Within HSE06@PBE, a neutral Cl vacancy (12-fold site) in orthorhombic BaCl2 [Pnma] (24-atom cell) is found to have a calculated width of the largest electronic gap close to EF of 4.784 eV, a calculated electronic gap between occupied and empty levels of 1.022 eV, a total magnetic moment per cell of 1 μ_B and a max. atomic spin moment ms of 0.022 μ_B.

CoWP(001) surface [Pnma] (6.7 Å film) was studied in PBEsol, where its DOS within ~0.2 eV of EF equals 0.713 states/eV per atom.

Within PBE, a B_C center in ordered Si1.5Ge0.5C [I-4m2] (1 in 10) is found to have a ΔE_sub of -0.6 eV.

Within revPBE, InSn(10-10) surface [P6_3/mmc] (4.0 Å film) is found to have a calculated energy gap of 0.0 eV. In the lab, bulk InSn (phase not stated) shows a band gap of 0 eV (a metal, no gap).

A P_Ge center in Si4C3Ge [Amm2] (1 in 4) was studied in PBEsol, where its DOS within ~0.4 eV of EF equals 0.140 states/eV per atom.

thorium chloride [I4_1/amd] was studied in r²SCAN, where its unit-cell parameter a equals 8.540 angstrom, its lattice parameter c equals 7.601 angstrom, its calculated density equals 4.479 g/cm^3, its mean distance to the closest neighbouring atom equals 2.731 angstrom and its minimum nearest-neighbour distance equals 2.731 angstrom. Experimentally, it has a = 8.486, c = 7.465 Å (diffraction) and a density of 4.59 g/cm³ (288 to 298 K).

Within SCAN, PtAg2H2 [C2/m] is found to have a DOS within ~0.4 eV of EF of 0.129 states/eV per atom.

Within LDA, a Zn_Al center (next to 2 As and 2 P) in Al2InGaP3As [Cm] (1 in 12) (remark: doubtful: it includes the strain energy of another functional's geometry) is found to have a ΔE_sub of 1.4 eV.

TaSiAs [P4/nmm] was studied in TPSS, where its DOS within ~0.4 eV of EF equals 0.246 states/eV per atom.

Within PBEsol, a (010)-oriented film of ordered Sc0.5In0.5N (about 9 Å thick, with Y for the outermost Sc) is found to have a CBM depth below vacuum of 2.1 eV.

Within PBE, tantalum(V) oxide(010) surface [Cmmm] (6.6 Å film) is found to have a CBM depth below vacuum of 3.7 eV. As measured, Ta2O5 (phase not stated) has an electron affinity of 3.3 eV.

Within SevenNet-0 (machine-learned potential), Ga2NP(11-20) surface [R3m] (5.3 Å film) is found to have an E_surf of 0.5 J/m2.

A (100)-oriented film of vanadium(IV) oxide (about 9 Å thick, with S for the outermost O) was studied in PBE, where its total magnetic moment per atom equals 0.3 μ_B/atom.

CuNi3Al4 [Im-3m] was studied in LDA (remark: doubtful: it includes the strain energy of another functional's geometry), where its E_form equals -0.6 eV/atom.

Within LDA, NiFe(110) surface [P4/nmm] (5.3 Å film) is found to have a DOS within ~0.2 eV of EF of 1.218 states/eV per atom, a spin polarization near the Fermi level of -65.97 % and a max. atomic spin moment ms of 2.982 μ_B.

SnSi3Ge4 [C2] was studied in PBEsol, where its calculated width of the largest electronic gap close to EF equals 0.277 eV and its calculated electronic gap between occupied and empty levels equals 0.277 eV.

metallic silver(100) surface [C2/m] (5.9 Å film) was studied in PBEsol, where its DOS within ~0.2 eV of EF equals 0.398 states/eV per atom.

CoAg(10-10) surface [R-3m] (5.5 Å film) was studied in PET-OMat-S (machine-learned potential), where its E_surf equals 1.1 J/m2.

A 2D sheet of monoclinic gallium monotelluride (2 layers) was studied in HSE06@PBE, where its VBM depth below vacuum equals 5.2 eV. Experiment gives GaTe (C2/m) an ionisation energy of 4.95 eV.

A 2D sheet of tin(II) oxide [Pmn2_1] (3 layers) was studied in LDA, where its cleavage energy Ecl equals 0.3 J/m2.

Within PBE, FeNiB2(010) surface [Pmn2_1] (10.4 Å film) (remark: doubtful) is found to have a mean distance to the closest neighbouring atom of 1.946 angstrom, a slab thickness between the outermost nuclei of 9.264 angstrom and a minimum nearest-neighbour distance of 1.800 angstrom.

orthorhombic germanium(II) sulfide was studied in LDA, where its calculated energy gap equals 0.6 eV. Experimentally, GeS (Pnma) has a band gap of 1.77 eV (B16).

ordered LiCl0.5Br0.5(110) surface [P4/mmm] (16.0 Å film) was studied in TPSS, where its VBM depth below vacuum equals 6.9 eV.

Sn2SiGeO8 [Pm] was studied in PBEsol, where its calculated density equals 6.217 g/cm^3, its mean distance to the closest neighbouring atom equals 1.901 angstrom, its unit-cell parameter a equals 4.506 angstrom, its cell length b equals 3.016 angstrom, its lattice parameter c equals 9.163 angstrom and its conventional unit cell angle β equals 90.47 degrees.

InGaAlN3 [P2_1] was studied in PET-OMat-S (machine-learned potential), where its atomic volume equals 13 Å³/atom.

potassium germanium fluoride(10-10) surface [P-3m1] (19.5 Å film) was studied in PBEsol, where its CBM depth below vacuum equals 1.4 eV.

A neutral O vacancy (2-fold site) in BiVO4 [Pbcn] (48-atom cell) was studied in PBE, where its average nearest-neighbor outward relaxation at the defect site equals 0.145 angstrom and its max. displacement of host atoms equals 1.007 angstrom.

Within HSE06@PBE, a 2D sheet of SnPtS4 [P2/m] (3 layers) is found to have a calculated lowest direct bandgap of 2.110 eV.

Within PET-MAD-S 1.6 (machine-learned potential), YLuB4C4 [P4/m] is found to have a G_Hill of 101.7 GPa, a Young's modulus (Voigt–Reuss–Hill average) of 252.3 GPa, a maximum zone-centre phonon frequency ω_max of the modelled cell of 1237 cm-1, an energy of mixing ΔE_mix (reference states: YB2C2 and LuB2C2, both in space group P4/mbm) of 2.038 meV/atom, a VRH Poisson's ratio of 0.240 and a vL (polycrystal) of 7.114 km/s.

The (110) surface of thortveitite (Sc2Si2O7) [C2/m] (10.2 Å film) was studied in PBE, where its VBM depth below vacuum equals 7.2 eV.

Within HSE06, a 2D sheet of GeSb2Se4 [R3m] (1 layer) (remark: doubtful) is found to have a CBM depth below vacuum of 4.7 eV.

ScCdInO4 [Imma] was studied in PBE, where its unit-cell parameter a equals 6.473 angstrom, its cell length b equals 6.545 angstrom and its lattice parameter c equals 9.245 angstrom.